Ca3Sn2PbS6 in C2/m by GW (G₀W₀@r²SCAN) (remark: doubtful: the gap is so narrow that the bands may be crossed or inverted) → calculated band-gap energy 0.14 eV
Mg2Al2Se5 in P-3m1 by DFT-r2SCAN (remark: doubtful: it includes the strain energy of another functional's geometry) → E_form -1.21 eV/atom
V2Sn in I4/mmm by DFT (LDA) → atomic volume 15.0 Å^3/atom
TiTaNbIr in F-43m, -1.5% biaxial strain in the (001) plane by PET-MAD-S 1.6 (machine-learned potential) → atomic volume 16.0 Å^3/atom
LiTiRuSb in F-43m by PBEsol on HSE06 bands+SOC → directionally averaged electron mobility at room temperature 31.13 cm² V⁻¹ s⁻¹, hole mobility at room temperature averaged over x, y and z 59.31 cm² V⁻¹ s⁻¹
Y2SbTe in P4/mmm by DFT-r2SCAN → E_form -1.52 eV/atom
RbFeO3 in R-3m by DFT-PBEsol → atomic volume 13.6 Å^3/atom
V3TiC4 in Cmmm by DFT-PBEsol (remark: doubtful) → E_form -0.64 eV/atom
PbSn3Se2S2 in Cmmm by DFT-r2SCAN → density 6.156 g/cm^3, average nearest-neighbour interatomic distance 2.961 Å, lattice parameter a 8.435 Å, lattice parameter b 11.90 Å, unit-cell edge length c 4.220 Å, avg. distance from Se to its 6 NNs 2.981 Å
ScPt2Ga in P4/mmm by SCAN → electronic DOS in a window of about ±0.2 eV centered on the Fermi energy 0.293 states/eV per atom, Fermi velocity averaged over the Fermi surface 8.135 10⁵ m/s
B19 TiAu martensite, -1% biaxial strain in the (100) plane by EAM (force field) → lowest zone-center optical phonon frequency (negative if imaginary) 50.45 cm⁻¹
HfTaN in Pmn2_1 by DFT-HSE06 → electronic DOS in a window of about ±0.2 eV centered on the Fermi energy 0.155 states/eV per atom
TaCu2 in P6_3/mmc by DFT-PBEsol → atomic volume 13.6 Å^3/atom
ordered Cd0.5Hg0.5Se0.5Te0.5 in Pm by MACE-MPA-0 (machine-learned potential) → atomic volume 33.7 Å^3/atom
AgInSn in Ima2 by DFT (LDA) (remark: doubtful: it includes the strain energy of another functional's geometry) → E_form -0.03 eV/atom
TiO in P-62m, -0.8% biaxial strain in the (10-10) plane by DFT (LDA) → atomic volume 9.7 Å^3/atom [experiment: unstrained TiO (Fm-3m): volume 9.89 Å³/atom (diffraction)]
ordered HfTa0.5Nb0.5Si0.5Ge0.5 in C2/c by r²SCAN+SOC (remark: doubtful: it includes the strain energy of another functional's geometry) → E_form -0.69 eV/atom
CdO (cadmium(II) oxide) in Fm-3m, +2.4% biaxial strain in the (001) plane by BLYP → lowest zone-center optical phonon frequency (negative if imaginary) 141.4 cm⁻¹
RbLi5O6 in Imm2 by vdW-DF2 (remark: doubtful) → electron effective mass 1.05 m0
GaAl2N3 in Immm, -1.6% uniaxial strain along [010] by MN12-SX → calculated band-gap energy 4.59 eV [experiment: GaAl2N3 (alloy, P63mc): band gap 4.87 eV (film, optical transmittance and reflectance)]
MgGa2SiN4 in I-42m by DFT-r2SCAN (remark: without LO-TO splitting) → ω_max(Γ) 808 cm⁻¹
Ta5Cr in P4/mmm by MACE-MPA-0 (machine-learned potential) → bulk modulus B0 222 GPa
ordered Cd0.5Hg0.5S0.5Te0.5 in R3m, -3.6% biaxial strain in the (10-10) plane, other dimensions held by Stillinger-Weber (force field) → lowest zone-center optical phonon frequency (negative if imaginary) 31.79 cm⁻¹
ordered TaZr0.5Ti0.5N2 in P3m1 by PBEsol+DMFT → maximum long-time d-shell magnetic moment in the paramagnetic phase 0.117 μ_B, largest instantaneous d-electron local moment 1.403 μ_B, quasiparticle mass enhancement 1.091